* Pt2Ni (Immm), spins alternating (110) planes: PBEsol net moment 0.00 μB per atom
* coesite (silicon(IV) oxide), under biaxial strain of +1.6% in the (010) plane, other dimensions fixed: PBEsol mean electron mass 0.47 electron masses [experiment: SiO2 (amorphous): electron mass 0.5 m_e (film, tunnelling effective mass, thermally grown thin oxide, Fowler-Nordheim tunnelling)]
* Co₄Pd (#139): PBEsol density of states within about 0.2 eV of the Fermi level 1.073 states/eV per atom, spin polarisation near the Fermi level -70.67 %, largest spin moment on one atom 1.814 μB
* K2NaZnF6 (I4/m): WC volume 14.5 Å³ per atom
* MnFe₆Al₅ (#65), (001) biaxial strain, ε = -3%: MACE-MPA-0 (machine-learned potential) volume 11.7 Å³ per atom
* Rb2CoF6 (Fm-3m), -2.4% uniaxial strain along [001]: MACE-MPA-0 (machine-learned potential) volume 18.2 Å³ per atom [experiment: unstrained Rb2CoF6 (Fm-3m): volume 16.82 Å³/atom (diffraction)]
* Nb₅Cr (#65): r2SCAN density of states within about 0.2 eV of the Fermi level 1.206 states/eV per atom
* YCo (#63): rev-vdW-DF2 computed band gap 0.00 eV
* SnSc6Te10 (R-3m): rVV10 (remark: doubtful: the gap is so narrow that the bands may be inverted) hole mass (harmonic mean over directions) 0.513 m_e
* alpha′-Ag₃In, [110] axis strained uniaxially by +2.4%: vdW-DF2 density of states within about 0.2 eV of the Fermi level 0.350 states/eV per atom, mean Fermi velocity 10.78 10⁵ m/s, energy relative to the unstrained cell 0.179 meV/atom, uniaxial stress, positive in tension 0.401 GPa
* Ca₃Mg₆Sb₂NAs₃ (#157): HSE06 computed smallest direct gap 2.068 eV, hole mass (harmonic mean over directions) 0.401 m_e
* La3FeIn (Pm-3m): PET-OMat-S (machine-learned potential) (remark: without LO-TO splitting) top optical phonon 100 cm⁻¹